trigonal K6SO5 in P31m, No. 157; DFT (LDA); mean atomic volume: 18 Å³/atom
tetragonal ordered Hf2Al0.75Ga0.25 in P422, No. 89; DFT-PBE; mean atomic volume: 20 Å³/atom
Pd; DFT-PBEsol; mean atomic volume: 15 Å³/atom; vs measured: volume 14.75 Å³/atom (diffraction)
CrB-type YbSi; PET-OMat-S (machine-learned potential); mean atomic volume: 21 Å³/atom
tetragonal Mo5As4 in I4/m, No. 87; DFT-PBEsol; mean atomic volume: 17 Å³/atom
trigonal PtS2 in P-3m1, No. 164; r²SCAN+rVV10 (remark: doubtful: it relaxed to a cell whose proportions differ from the given one's by over 8%); mean atomic volume: 19 Å³/atom; vs measured: volume 18.26 Å³/atom (diffraction)
orthorhombic BaSn in Cmcm, No. 63; DFT-PBE; mean atomic volume: 40 Å³/atom; vs measured: volume 38.53 Å³/atom (diffraction)
ScInN2 in Pmmn; DFT-r2SCAN; mean atomic volume: 12 Å³/atom
tetragonal ZrSn3O8 in I-42m, No. 121; PBE+D3(BJ); mean atomic volume: 12 Å³/atom
Ag2Ga2Se3S in C2; DFT-PBEsol; mean atomic volume: 23 Å³/atom
rhombohedral ordered In0.5Ga0.5Te in R-3m, No. 166; PET-OMat-S (machine-learned potential); mean atomic volume: 29 Å³/atom
SrCaO2 in P-6m2; DFT-PBEsol; mean atomic volume: 15 Å³/atom
trigonal MnNiSeTe in P3m1, No. 156; DFT-PBE; mean atomic volume: 19 Å³/atom
pyrite-type PdSe2; CHGNet 0.3.0 (machine-learned potential); mean atomic volume: 20 Å³/atom; vs measured: PdSe2 (Pbca): volume 21.20 Å³/atom (diffraction)
layered perovskite KLaTiO4; r²SCAN+rVV10; mean atomic volume: 14 Å³/atom; vs measured: volume 14.20 Å³/atom (298 K, diffraction)
tetragonal ordered SrHf0.5Zr0.5SO2 in I4/m, No. 87; DFT (LDA); mean atomic volume: 16 Å³/atom
rhombohedral CdZnNCl in R3m, No. 160; DFT-PBEsol; mean atomic volume: 18 Å³/atom
orthorhombic WGeSi in Ibam, No. 72; MACE-MPA-0 (machine-learned potential); mean atomic volume: 14 Å³/atom
Si4Ge2CSn in P3m1; MACE-MPA-0 (machine-learned potential); mean atomic volume: 20 Å³/atom
tetragonal Li3TlTeSe2 in P4/mmm, No. 123; DFT-PBE; mean atomic volume: 27 Å³/atom
monoclinic SnPtSe4 in P2/m, No. 10; optB88-vdW; mean atomic volume: 25 Å³/atom
monoclinic Hf2ZrSnO8 in Pm, No. 6; DFT-PBEsol; mean atomic volume: 11 Å³/atom
delafossite LaCuO2 in R-3m, No. 166; DFT-PBE; mean atomic volume: 19 Å³/atom; vs measured: volume 18.10 Å³/atom (diffraction)
trigonal Cs2HfF6 in P-3m1, No. 164; vdW-DF-C09; mean atomic volume: 18 Å³/atom; vs measured: volume 19.65 Å³/atom (diffraction)
KBa3 in P63/mmc; DFT (LDA); mean atomic volume: 56 Å³/atom
orthorhombic LiB2C4 in Amm2, No. 38; PET-OMAD-S (machine-learned potential); mean atomic volume: 9 Å³/atom
orthorhombic ordered Sn0.5Si0.5 in Pmma, No. 51; PET-OMAD-S (machine-learned potential); mean atomic volume: 27 Å³/atom
orthorhombic Ga2AlAsSb2 in Imm2, No. 44; DFT-PBE; mean atomic volume: 28 Å³/atom
rhombohedral YScAl2N4 in R-3m, No. 166; DFT-PBEsol; mean atomic volume: 11 Å³/atom
orthorhombic ordered Sn0.5Si0.25Ge0.25 in Imm2, No. 44; PET-OMat-S (machine-learned potential); mean atomic volume: 29 Å³/atom
orthorhombic ordered Ba0.5Sr0.5TiO3 in Amm2, No. 38; DFT-PBE; mean atomic volume: 13 Å³/atom
monoclinic Ba2FeNiF8 in Cm, No. 8; PET-OMat-S (machine-learned potential); mean atomic volume: 16 Å³/atom